PBE+D3(BJ) gives HfPtSSe3 (P3m1) a length of lattice vector a of 3.690 Å and a lattice parameter c of 11.19 Å.

Experiment gives Cd2AuAg (Fm-3m) a = 6.646 Å (diffraction). LDA gives Cd2AuAg (Fm-3m) a length of lattice vector a of 6.539 Å.

PBE predicts that tetragonal Zn2LaCAs (No. 99) has a length of lattice vector a of 4.046 Å, a lattice parameter c of 5.912 Å, a crystal density of 6.117 g/cc, an average nearest-neighbor distance of 2.315 Å and an average distance between As and its 8 nearest neighbours of 2.914 Å.

r²SCAN predicts that trigonal HfNbC2 (No. 156) has a length of lattice vector a of 3.197 Å and a lattice parameter c of 5.320 Å.

r²SCAN gives a Ta substitutional on W (Ta_{W}) (site 1 of 2) in tetragonal TiW4Ru5 (No. 123) (x_Ta = 25%) a length of lattice vector a of 2.904 Å, a lattice parameter c of 17.69 Å, an average distance from the dopant site to its 12 nearest neighbors of 2.817 Å and an atomic volume change ΔΩ/Ω0 of 1.265 %.

PBEsol gives monoclinic MgCd5S3Se3 (No. 6) a length of lattice vector a of 7.256 Å, a unit cell dimension b of 4.200 Å and a lattice parameter c of 10.27 Å.

rev-vdW-DF2 predicts that Au substituting for Pd in PtPdSe4 (P21/c) (1 in 4) has a length of lattice vector a of 5.815 Å, a unit cell dimension b of 5.946 Å, an average distance from the dopant site to its 4 nearest neighbors of 2.596 Å and an atomic volume change ΔΩ/Ω0 of 0.694 %.

Experimentally, Mn3Al (Fm-3m) has a = 5.79 Å (film, 50 nm, X-ray diffraction). PBE gives cubic Mn3Al (No. 225) (remark: not the ground state; doubtful: the run may have ended in a false, metastable or unconverged electronic or spin state) a length of lattice vector a of 5.712 Å, a crystal density of 6.837 g/cc, an average nearest-neighbor distance of 2.473 Å and a minimum distance between any two atoms of 2.473 Å.

PBEsol predicts that a Bi substitutional on Hf (Bi_{Hf}) in tetragonal Sr2HfTiO6 (No. 87) (sublattice concentration 1/4) has a length of lattice vector a of 5.622 Å, a lattice parameter c of 8.122 Å, an average distance from the dopant site to its 6 nearest neighbors of 2.172 Å and an atomic volume change ΔΩ/Ω0 of 1.741 %.

LDA gives a Pt substitutional on Ni (Pt_{Ni}) in rhombohedral RuNi (No. 166) (biaxial ε∥ = -0.8% in (0001) ({111} in cubic indices), 25% Pt) a length of lattice vector a of 2.549 Å, a lattice parameter c of 12.88 Å, an average distance from the dopant site to its 12 nearest neighbors of 2.576 Å and an atomic volume change ΔΩ/Ω0 of 3.788 %.

When TlAlF4 (P4/mmm) is measured, a = 3.61, c = 6.37 Å (KAlF4 type) and the density is 6.09 g/cm³ (tetragonal). r²SCAN gives tetragonal TlAlF4 (No. 123) a length of lattice vector a of 3.638 Å, a lattice parameter c of 6.315 Å, a crystal density of 6.105 g/cc, an average nearest-neighbor distance of 1.980 Å and an average distance between Al and its 6 nearest neighbours of 1.804 Å.

r²SCAN predicts that orthorhombic Hf3ZrO8 (No. 38) has a length of lattice vector a of 3.583 Å, a unit cell dimension b of 7.165 Å and a lattice parameter c of 10.42 Å.

PBE predicts that a Cl substitutional on O (Cl_{O}) (site 1 of 2) in tetragonal BaZrO3 (No. 123) (8.33% Cl doping, +1.5% biaxial strain in the (001) plane) has a length of lattice vector a of 4.300 Å, a lattice parameter c of 4.255 Å, an average distance from the dopant site to its 2 nearest neighbors of 2.357 Å and an atomic volume change ΔΩ/Ω0 of 1.241 %.

PBE gives Ga substituting for Al (site 4 of 5) in WMoAl10 (P312) (1 in 30) a length of lattice vector a of 4.916 Å, a lattice parameter c of 8.881 Å, an average distance from the dopant site to its 12 nearest neighbors of 2.808 Å and an atomic volume change ΔΩ/Ω0 of 0.139 %.

PBE predicts that a Cd substitutional on Al (Cd_{Al}) (next to 4 P) in orthorhombic Ga2Al2P3As (No. 38) (x_Cd = 12.5%) has a length of lattice vector a of 3.926 Å, a unit cell dimension b of 7.918 Å, a lattice parameter c of 11.22 Å, an average distance from the dopant site to its 4 nearest neighbors of 2.559 Å and an atomic volume change ΔΩ/Ω0 of 1.319 %.

r²SCAN predicts that a Hf substitutional on Sc (Hf_{Sc}) in orthorhombic La3Sc (No. 44) (x_Hf = 20%) has a length of lattice vector a of 3.682 Å, a unit cell dimension b of 11.75 Å, a lattice parameter c of 6.277 Å, an average distance from the dopant site to its 12 nearest neighbors of 3.539 Å and an atomic volume change ΔΩ/Ω0 of -1.281 %.